Calculated properties

Calculations on triclinic C<sub>18</sub>H<sub>12</sub>N<sub>4</sub> [P-1] (+3% biaxial strain parallel to (001), zero out-of-plane strain) with BLYP+D3(BJ) yield a theoretical energy gap of 1.7 eV.
Calculations on MoZr5N5 [C2/m] (on the lattice of HfZr5N5) with LDA yield a theoretical energy gap of 0.0 eV.
With HSE06, we obtain for rhombohedral ordered MgSe<sub>0.125</sub>Te<sub>0.875</sub> [R3m] a theoretical energy gap of 2.9 eV.
Calculations on monoclinic Sn<sub>3</sub>Si<sub>2</sub>GeN<sub>8</sub> [Cm] (at 10 GPa) with SCAN+rVV10 yield a theoretical energy gap of 1.8 eV.
With r2SCAN, we obtain for orthorhombic manganese silicide (MnSi<sub>6</sub>) [Cmcm] (at the lattice parameters of MnAl<sub>6</sub>) a theoretical energy gap of 0.0 eV.
Calculations on Co2Pd2Cu3 [Imm2] (+2% uniaxial strain along [100], other dimensions held) with HSEsol yield a theoretical energy gap of 0.0 eV.
Calculations on trigonal Li<sub>2</sub>Ta<sub>2</sub>SeTe<sub>3</sub> [P3m1] with HSE06 yield a theoretical energy gap of 0.9 eV.
With optB88-vdW, we obtain for monoclinic Mg<sub>3</sub>Sn<sub>3</sub>Se<sub>2</sub>Te<sub>4</sub> [C2/m] (+3% strain applied along the [001] axis) (remark: doubtful: the gap is so narrow that the bands may be crossed or inverted) a theoretical energy gap of 0.1 eV.
With r²SCAN+rVV10, we obtain for hexagonal stannous chloride [P6<sub>3</sub>mc] a theoretical energy gap of 2.5 eV. When SnCl2 (Pnma) is measured, the band gap is 3.9 eV.
With PBEsol+SOC, we obtain for WPd3 [P4/mmm] a theoretical energy gap of 0.0 eV.
Calculations on Hg3SnSe2Te2 [P4/mmm] (on the lattice of Pb3SnSe2Te2) with HSE06 yield a theoretical energy gap of 0.0 eV.
Calculations on tetragonal Sc-Pt-Ga compound ScPt<sub>2</sub>Ga<sub>7</sub> [I4/mmm] with r2SCAN yield a theoretical energy gap of 0.0 eV.
Calculations on trigonal ScGe<sub>2</sub>BiTe<sub>5</sub> [P3m1] with HSE06 yield a theoretical energy gap of 0.9 eV.
Calculations on orthorhombic Y-Ag-Al compound YAg<sub>3</sub>Al<sub>2</sub> [Cmmm] with r2SCAN yield a theoretical energy gap of 0.0 eV.
Calculations on Cs2InBiBr6 [Fm-3m] with B3LYP yield a theoretical energy gap of 1.8 eV.
Calculations on trigonal InGeP [P3m1] (biaxial ε<sub>∥</sub> = -0.75%, (0001) plane) with HSE06 yield a theoretical energy gap of 0.8 eV.
With DD-RSH-CAM, we obtain for alpha-nitrogen [Pa-3] a theoretical energy gap of 15.0 eV. Measurements on N2 (Pa-3) find an optical gap of 8.5 eV (film, 6 K, VUV absorption).
Calculations on D019 WIr<sub>3</sub> [P6<sub>3</sub>/mmc] (+1.6% biaxial strain parallel to (11-20), zero out-of-plane strain) with r2SCAN yield a theoretical energy gap of 0.0 eV.
With M05-2X, we obtain for orthorhombic cadmium mercury oxide (Cd<sub>2</sub>HgO<sub>3</sub>) [Imm2] a theoretical energy gap of 3.1 eV.
Calculations on trigonal copper aluminum fluoride (CuAlF<sub>6</sub>) [P-3] (biaxial ε<sub>∥</sub> = -0.8%, (0001) plane) with r2SCAN (remark: doubtful) yield a theoretical energy gap of 1.8 eV.
Calculations on orthorhombic ordered PtGe<sub>0.5</sub>Sn<sub>0.5</sub> [Fdd2] with HSE12 yield a theoretical energy gap of 0.0 eV.
With HISS, we obtain for monoclinic ordered Hf<sub>0.75</sub>Zr<sub>0.25</sub>Ru [C2/m] a theoretical energy gap of 0.0 eV.
With AM05, we obtain for CsAlTe2 [Immm] (at 8 GPa) a theoretical energy gap of 1.1 eV.
Calculations on triclinic C<sub>10</sub>H<sub>10</sub>Cl<sub>2</sub>ZnN<sub>6</sub>O<sub>2</sub> [P-1] (at the lattice parameters of C<sub>10</sub>H<sub>10</sub>Cl<sub>2</sub>HgN<sub>6</sub>O<sub>2</sub>) with LDA yield a theoretical energy gap of 2.2 eV.
With HSE06, we obtain for monoclinic La-Cu-Ag compound La<sub>8</sub>Cu<sub>2</sub>Ag [C2/m] (biaxial ε<sub>∥</sub> = -2.4%, (010) plane) a theoretical energy gap of 0.0 eV.
Calculations on LaPtPb2Si [I4mm] (+2.4% uniaxial strain along [110]) with HSE06 yield a theoretical energy gap of 0.0 eV.
Calculations on tetragonal lanthanum nickel zinc antimonide (La<sub>2</sub>Ni<sub>3</sub>ZnSb<sub>4</sub>) [P-4m2] (+0.5% strain applied along the [110] axis) with BLYP yield a theoretical energy gap of 0.0 eV.
Calculations on CsCrSb2S7 [C2] (spins up-up-down) with HSE06 (remark: doubtful: the step to a band edge, which was taken from another method's bands, may not hold here) yield a theoretical energy gap of 2.1 eV.
With r2SCAN, we obtain for Ti2Sn [P63/mmc] (-2.4% biaxial strain in the (10-10) plane) a theoretical energy gap of 0.0 eV.
Calculations on orthorhombic copper tin telluride (Cu<sub>2</sub>SnTe<sub>3</sub>) [Imm2] (biaxial ε<sub>∥</sub> = +1.5%, (010) plane) with HISS (remark: doubtful) yield a theoretical energy gap of 0.5 eV.
Calculations on Ta3ReS8 [P-6m2] (+1.5% biaxial strain in the (0001) plane) with LAK yield a theoretical energy gap of 0.0 eV.
With HSE06+D3(BJ), we obtain for orthorhombic germanium phosphide [Cmc2<sub>1</sub>] (at the lattice parameters of SiP) a theoretical energy gap of 1.5 eV. In the lab, unstrained GeP (C2/m) shows a band gap of 0.9 eV.